Computed values

Q: What does LDA give for tetragonal MgSc₂Ti (space group P4/mmm, No. 123) (remark: without LO-TO splitting)?
A: The ω_max(Γ) is 264 cm^-1.

Q: What does r2SCAN give for MgZr3 (space group Cmcm) (remark: without LO-TO splitting)?
A: The ω_max(Γ) is 247 cm^-1.

Q: What does PBEsol give for tetragonal Ba₂GeO₄ (space group I4/mmm, No. 139) (remark: without LO-TO splitting)?
A: The ω_max(Γ) is 520 cm^-1.

Task: estimate the r2SCAN result for orthorhombic Nb₃MoRu₂ (space group Cmmm, No. 65) (-0.75% biaxial strain in the (001) plane) (remark: without LO-TO splitting).
Answer: ω_max(Γ) 260 cm^-1

Q: What does r2SCAN give for pseudocubic Si₃P₄ (space group P4̄3m, No. 215) (remark: without LO-TO splitting)?
A: The ω_max(Γ) is 517 cm^-1.
Experimentally, Si3P4 (P-43m) has a highest zone-centre phonon of 494 cm⁻¹ (nanostructure, infrared absorption).

Q: What does r2SCAN give for La4Cr4SeS (space group C2/m) (remark: not the ground state; doubtful; without LO-TO splitting)?
A: The ω_max(Γ) is 226 cm^-1.

Task: estimate the PBEsol result for orthorhombic Pt₃GeSi₂ (space group C222, No. 21) (remark: without LO-TO splitting).
Answer: ω_max(Γ) 356 cm^-1

Task: estimate the r2SCAN result for rhombohedral ordered In₀.₆Al₀.₄P₀.₄Sb₀.₆ (space group R3m, No. 160) (-3% biaxial strain in the (0001) plane) (remark: without LO-TO splitting).
Answer: ω_max(Γ) 430 cm^-1

Q: What does r2SCAN give for trigonal CaAl₂Ge₂O₈ (space group P3̄, No. 147) (remark: without LO-TO splitting)?
A: The ω_max(Γ) is 1080 cm^-1.

Task: estimate the HSE06 result for rhombohedral Sc₂SiTe (space group R3̄m, No. 166) (+2% biaxial strain in the (10-10) plane, other dimensions held) (remark: without LO-TO splitting).
Answer: ω_max(Γ) 307 cm^-1

Q: What does rVV10 give for monoclinic AuAlSSe (space group Pm, No. 6) (on the lattice of InAlSSe) (remark: doubtful: a control may not isolate what it is meant to, or may not be quite as described; without LO-TO splitting)?
A: The ω_max(Γ) is 392 cm^-1.

Q: What does HSE06 give for CaZnGa2 (space group R-3m) (remark: without LO-TO splitting)?
A: The ω_max(Γ) is 207 cm^-1.

Q: What does PBEsol give for hexagonal Ga₃As₂Sb (space group P6₃mc, No. 186) (remark: without LO-TO splitting)?
A: The ω_max(Γ) is 255 cm^-1.

Q: What does optPBE-vdW give for rhombohedral TaSe₂ (space group R3̄m, No. 166) (remark: without LO-TO splitting)?
A: The ω_max(Γ) is 255 cm^-1.

Task: estimate the r2SCAN result for orthorhombic ScVO₄ (space group Cmcm, No. 63) (remark: without LO-TO splitting).
Answer: ω_max(Γ) 954 cm^-1
Experiment gives ScVO4 (I41/a) a highest zone-centre phonon of 826.1 cm⁻¹ (powder, Raman).

Task: estimate the PET-OMat-S (machine-learned potential) result for rhombohedral MgMnC₂O₆ (space group R3̄, No. 148) (remark: without LO-TO splitting).
Answer: ω_max(Γ) 1405 cm^-1